Computed values

Formula  Space group  System  Functional  Remark  Result  measured
Sc2Hf2O7  C2/m  -  DFT-HSE06  -  V/N 14.5 Å³/atom  -
chalcopyrite zinc germanium arsenide  -  -  DFT-PBEsol  -  V/N 22.4 Å³/atom  volume = 22.40 Å³/atom (diffraction)
IrSbP  P21/c  +3% equibiaxial strain in (001), other strain components zero  DFT-PBEsol  -  E(ε) − E(0) 40.21 meV/atom; mean biaxial stress (tension positive) 10.80 GPa  -
Si3C  P31m  -  DFT (LDA)  -  mixing energy relative to Si and C in the P63/mmc structure 59.78 meV/atom  -
CaSr2Sb2  P-3m1  -  MS2  doubtful: it includes the strain energy of another functional's geometry  formation enthalpy -1.01 eV per atom  -
TaNS  C2/m  -  DFT-r2SCAN  -  lowest zone-center optical phonon frequency (negative if imaginary) 25.90 cm-1  -
Cu2ZnBr4  P-42m  -  PBEsol+D3(BJ)-ATM  -  Debye temperature derived from elastic moduli 181.7 K  -
Sn2TaNbO7  Cm  -  DD-RSH-CAM+SOC  -  theoretical energy gap 2.99 eV  -
Rb2ScInI4Br2  P-1  -  DFT-HSE06  doubtful: it includes the strain energy of another functional's geometry  enthalpy of mixing ΔH_mix from the R-3 end members Rb2ScInI6 and Rb2ScInBr6 -7.136 meV/atom  -
NiRhAl2  P4/mmm  -  SCAN  -  density of states within about 0.2 eV of the Fermi energy 0.536 states/eV per atom; Fermi velocity averaged over the Fermi surface 4.821 10⁵ m/s  -
Pd2AgB  R3m  -  DFT-PBEsol  -  elastic constant C13 142.1 GPa; elastic constant C33 213.6 GPa; elastic constant C44 48.57 GPa; unscreened plasma energy averaged over polarisation directions 5.885 eV; ħω_p,ab 5.407 eV; ωp ∥ c 6.742 eV  -
ScZnInO4  Imma  -  BEEF-vdW  -  formation enthalpy -2.25 eV per atom  -
sodium stannate (Na2SnO3)  C2/c  -  DFT-PBEsol  -  formation enthalpy -1.69 eV per atom  Na2SnO3 (phase not stated): formation enthalpy = -1154 kJ/mol
InSn2Sb  R3m  -  DFT-r2SCAN  -  formation enthalpy 0.12 eV per atom  -
Ti2PtRhCu2Al2  P-4m2  -  DFT-r2SCAN  -  theoretical energy gap 0.00 eV  -
Ti4ZrN4  I4/m  -  TM  -  density of states within about 0.2 eV of the Fermi energy 0.473 states/eV per atom  -